When a (001)-cut slab of GeO2 (slab thickness of about 11 Å) is calculated with PBE0@PBE, the IP is 9.94 eV. We ran PBEsol+D3(BJ) on a (010)-oriented surface of Mg2O3Zn [Immm, no. 71] (4.3 Å thick film) (remark: doubtful: it includes the strain energy of another functional's geometry) and found that its E_surf is 1.59 J/m². When a (110)-oriented surface of rock-salt ClLi [Fm-3m, no. 225] (14.6 Å thick film) is calculated with HSE06@PBE, the conduction band minimum below the vacuum level is 1.36 eV. We ran DFT-PBE on the (101) surface of NiIn2 [I4/mcm] (6.3 Å film) and found that its E_surf is 0.69 J/m². When PtPdSi [C2/m] is calculated with DFT-PBEsol, the a-axis lattice constant is 7.061 Å, the unit cell dimension b is 3.940 Å and the c lattice constant is 7.082 Å. When a (11-20)-oriented surface of wurtzite MgSe (6.3 Å thick film) is calculated with PBEsol+D3, the calculated lowest direct band-gap energy E_dir is 2.780 eV. Experiment gives bulk MgSe (zinc blende, F-43m) a band gap of 4.05 eV (300 K). We ran HSE06@PBE on a free-standing 2D crystal of ordered Bi2S1.5Se1.5 [C2/m, no. 12] (1L) and found that its calculated lowest direct band-gap energy E_dir is 1.759 eV. We ran DFT-PBE on a (100)-oriented surface of As2Mo [I4/mmm, no. 139] (8.4 Å thick film) (remark: doubtful: it includes the strain energy of another functional's geometry) and found that its E_surf is 0.81 J/m². We ran HSE06@PBE on a (11-20)-oriented surface of CuPt-ordered Al0.5Ga0.5As [R3m, no. 160] (8.1 Å thick film) and found that its IP is 5.52 eV. When the Pb_Ga defect in a sheet of ordered Al0.5Ga0.5Cl3 (site fraction 1/4) is calculated with DFT-PBEsol, the a-axis lattice constant is 6.103 Å, the vertical distance between the top and bottom atoms is 2.903 Å, the average distance from the dopant site to its 6 nearest neighbors is 2.678 Å and the areal strain based on area per atom is 4.054 %. We ran optB88-vdW on ordered LiIn0.75Ga0.25Se2 [R3m, no. 160] (remark: doubtful: it includes the strain energy of another functional's geometry) and found that its formation enthalpy is -0.83 eV/atom. When Cl3HRb4 [P4/mmm, no. 123] is calculated with DFT (LDA), the calculated largest gap near E_F is 2.924 eV and the calculated electronic gap between occupied and empty levels is 2.924 eV. When In substituting for Zn (site 5 of 6) in Zn6S5Se [P3m1] (1 in 18) is calculated with DFT-PBE (remark: doubtful: the moment doesn't fit the electron count, so bands are partly filled on this k-mesh), the calculated largest gap near E_F is 1.237 eV and the calculated electronic gap between occupied and empty levels is 0.000 eV. We ran WC on Mo3TaTi2 [Cmmm, no. 65] (remark: doubtful: it includes the strain energy of another functional's geometry) and found that its formation enthalpy is -0.09 eV/atom. We ran PBE+D3 on the (11-20) surface of Zn2AsBr [R3m] (6.1 Å film) and found that its conduction band minimum below the vacuum level is 3.80 eV. We ran DFT-PBE on ordered Ga0.5Al1.5O3 [R3, no. 146] and found that its calculated largest gap near E_F is 4.869 eV and its calculated electronic gap between occupied and empty levels is 4.869 eV. Experimentally, Ga0.5Al1.5O3 (alloy, R-3c) has a band gap of 7.88 eV (film, XPS energy-loss onset). When a neutral O vacancy (site 2 of 3) in B-Ta2O5 [C2/c] (28-atom cell, Ta-rich) is calculated with DFT (LDA) (remark: doubtful: it includes the strain energy of another functional's geometry), the formation energy E_f is 2.59 eV. We ran DFT (r2SCAN) on Cr2O4Zn [I4_1/amd, no. 141] and found that its maximum local spin moment is 2.425 μ_B. When MoSSe3V [P3m1, no. 156] (-1% biaxial strain in the (0001) plane) is calculated with DFT (r2SCAN), the average DOS within approximately ±0.4 eV of the Fermi level is 0.228 states/eV per atom, the degree of spin polarisation around E_F is -30.93 % and the maximum local spin moment is 1.002 μ_B. We ran PBE+D3(BJ) on the neutral As_i defect in cubic AsB [F-43m, no. 216] (simulation box of 32 atoms) (remark: doubtful: the moment doesn't fit the electron count, so bands are partly filled on this k-mesh) and found that its total magnetization of the cell is 0.776 μ_B and its maximum local spin moment is 0.093 μ_B. When ordered In0.5Ga0.5P0.5As0.5 [R3m, no. 160] is calculated with DFT-PBE, the calculated electronic gap between occupied and empty levels is 0.159 eV. When ordered Sn0.5Ge0.5Si2N4 [Pm, no. 6] is calculated with DFT-PBEsol, the a-axis lattice constant is 7.755 Å, the unit cell dimension b is 3.017 Å and the c lattice constant is 7.904 Å. When CdMnO7V2 [C2, no. 5] is calculated with DFT-PBE, the formation enthalpy is -2.03 eV/atom. We ran DFT (r2SCAN) on Al4Eu [I4/mmm, no. 139] and found that its net magnetization is 1.40 μB/atom. Experiment gives Al4Eu (I4/mmm) a saturation moment per atom of 1.36 μB (tetragonal BaAl4-type, single crystal, in a saturating field, 2 K, magnetisation versus field).